A-type Y2O3 (P-3m1) was studied in PBE, where its transverse speed of sound in a polycrystal equals 2.791 km/s and its elastic Debye temperature equals 390.5 K. Measurements on Y2O3 (bixbyite, Ia-3) find a Debye temperature of 460 K. Measurements on Y2O3 (cubic, Ia-3) find a transverse speed of sound of 3.609 km/s (polycrystal, 298 K, resonance).

InGaAlP3 (P3m1) was studied in PBEsol, where its transverse speed of sound in a polycrystal equals 3.259 km/s and its elastic Debye temperature equals 386.1 K.

RbMnSb (P4/nmm) (on the lattice of CsMnSb) was studied in r2SCAN, where its transverse speed of sound in a polycrystal equals 1.659 km/s and its elastic Debye temperature equals 165.9 K.

ordered Cd0.25Zn0.75O (Amm2) was studied in PBE, where its transverse speed of sound in a polycrystal equals 2.291 km/s and its elastic Debye temperature equals 318.6 K.

Within PBE, 2H-GaAs is found to have a transverse speed of sound in a polycrystal of 2.786 km/s and an elastic Debye temperature of 318.8 K. In experiments on GaAs (F-43m), the transverse speed of sound is 3.35 km/s (single crystal, 300 K, piezoelectrically active shear mode) and the Debye temperature is 344 K (0 K).

Within PBE, GePbCSn (Pmm2) is found to have a transverse speed of sound in a polycrystal of 1.634 km/s and an elastic Debye temperature of 188.3 K.

Within PBE, Sc (Fm-3m) is found to have a transverse speed of sound in a polycrystal of 2.679 km/s and an elastic Debye temperature of 306.6 K. Measurements on Sc (P63/mmc) find a transverse speed of sound of 3.07 km/s. Measurements on Sc (hcp, P63/mmc) find a Debye temperature of 360 K.

Within r2SCAN, fcc Ag is found to have a transverse speed of sound in a polycrystal of 1.715 km/s and an elastic Debye temperature of 222.5 K. Experimentally, Ag (Fm-3m) has a transverse speed of sound of 1.66 km/s (polycrystal) and a Debye temperature of 214 K (from elastic constants, from room-temperature elastic data).

Within PET-OMat-S (machine-learned potential), Fe3CoB4 (C222) is found to have a transverse speed of sound in a polycrystal of 4.353 km/s and an elastic Debye temperature of 723.6 K.

ordered Si0.5Ge0.5 (Imm2) was studied in PBEsol, where its transverse speed of sound in a polycrystal equals 3.802 km/s and its elastic Debye temperature equals 451.8 K.

C7Si5 (C2) was studied in PBEsol, where its transverse speed of sound in a polycrystal equals 7.402 km/s and its elastic Debye temperature equals 1140 K.

Within PBE+D4, wurtzite BP is found to have a transverse speed of sound in a polycrystal of 7.503 km/s and an elastic Debye temperature of 1088 K. As measured, BP (F-43m) has a Debye temperature of 985 K.

Al2TaNbO8 (Cm) was studied in WC, where its transverse speed of sound in a polycrystal equals 3.846 km/s and its elastic Debye temperature equals 561.9 K.

Within RPBE, ordered AlAs0.5Sb0.5 (P-4m2) is found to have a transverse speed of sound in a polycrystal of 2.970 km/s and an elastic Debye temperature of 325.1 K.

Within PET-OMat-S (machine-learned potential), CoCu (Imma) is found to have a transverse speed of sound in a polycrystal of 2.762 km/s and an elastic Debye temperature of 410.0 K.

ordered CdSe0.5Te0.5 (P-4m2) was studied in PBEsol, where its transverse speed of sound in a polycrystal equals 1.601 km/s and its elastic Debye temperature equals 171.0 K.